HSE predicts that hexagonal CaMgGe [P6_3/mmc] (with the lattice vectors of CaZnGe) (remark: doubtful) has a calculated band gap of 0.34 eV. HLE17 predicts that cubic ScNiAs [F-43m] has a calculated band gap of 0.32 eV. HSE predicts that monoclinic Y3LuGa2B2 [Cm] has a calculated band gap of 0.00 eV. DD-RSH-CAM gives trigonal LiRuF6 [P312] (+2.4% biaxial strain in (0001), no Poisson relaxation) a calculated band gap of 7.88 eV. HSE03+SOC gives Ta2Ti3Ni [R-3m] a calculated band gap of 0.00 eV. HSE predicts that monoclinic SnGe3S4 [Pm] (+2.4% biaxial strain in (001), no Poisson relaxation) has a calculated band gap of 1.74 eV. Experiment gives Ge0.75Sn0.25S (Pnma) a band gap of 1.4 eV (nanostructure, diffuse reflectance). BEEF-vdW predicts that orthorhombic HfZrTi2Ta4Ge4 [Amm2] has a calculated band gap of 0.00 eV. GGA-PBEsol predicts that monoclinic InSbF6 [C2/m] has a calculated band gap of 2.83 eV. HSE predicts that monoclinic AlB3P3As [Pm] has a calculated band gap of 0.98 eV. DSH+SOC gives Pb2Cd2S3Se [R-3m] (+1.2% shear strain between [1-100] and [0001]) a calculated band gap of 0.82 eV. DFT-LDA gives trigonal MoSi2C3 [P3m1] a calculated band gap of 0.00 eV. HSE predicts that Al3PBiSb [P3m1] has a calculated band gap of 0.39 eV. HISS predicts that tetragonal Nb2IrPt5 [I4/mmm] has a calculated band gap of 0.00 eV. DFT-LDA gives orthorhombic Y2S2Se [Immm] a calculated band gap of 1.75 eV. DD-RSH-CAM predicts that gamma-CsPbI3 [Pnma] has a calculated band gap of 3.80 eV. HSEsol gives orthorhombic Ta3Al5 [Fmm2] a calculated band gap of 0.00 eV. GGA-PBEsol gives trigonal TaTiC [P31m] a calculated band gap of 0.00 eV. HSE gives cubic TeSnO4 [P2_13] a calculated band gap of 3.15 eV. LAK predicts that monoclinic Sr3CaSe8 [P2] (+2.4% axial strain in the [001] direction) has a calculated band gap of 1.18 eV. HSE12+SOC predicts that orthorhombic Nb5Mo [Cmmm] has a calculated band gap of 0.00 eV. SOGGA predicts that tetragonal AgLiAl2Se4 [I-4] has a calculated band gap of 2.03 eV. RS-DDH gives Mg2GeZnO4 [Pmm2] (on the lattice of Mg2SnZnO4) a calculated band gap of 2.71 eV. HSE predicts that cubic PdIn [Pm-3m] (ε_biax = -1% in the (111) plane) has a calculated band gap of 0.00 eV. Experimentally, unstrained PdIn (B2, Pm-3m) has a band gap of 0 eV (a metal, no gap). TPSS gives tetragonal TaNb3Se2 [P4mm] (+3% biaxial strain in (001), no Poisson relaxation) a calculated band gap of 0.00 eV. PBEsol+SOC gives cubic YRhPtZn [F-43m] a calculated band gap of 0.00 eV. HSE predicts that cubic WMnFeAl [F-43m] (+2% biaxial strain in (001), no Poisson relaxation) (remark: doubtful) has a calculated band gap of 0.28 eV. r2SCAN+D3(BJ) gives trigonal Hf3S4Se2 [P31m] a calculated band gap of 1.19 eV. HSE gives orthorhombic Cu2ZnSiSe2Te2 [Fmm2] a calculated band gap of 0.94 eV. GAM gives HfPtNiSi2 [I-4m2] a calculated band gap of 0.00 eV. HSE12+SOC gives monoclinic CaMgScWO6 [Cm] a calculated band gap of 0.00 eV. evGW0@r2SCAN predicts that orthorhombic Cu2CdSiS2Se2 [Fmm2] (under 1 GPa) has a calculated band gap of 1.48 eV. BEEF-vdW predicts that hexagonal Mg3HgO4 [P-6m2] (remark: doubtful: the gap is so narrow that the bands may be crossed or inverted) has a calculated band gap of 0.12 eV.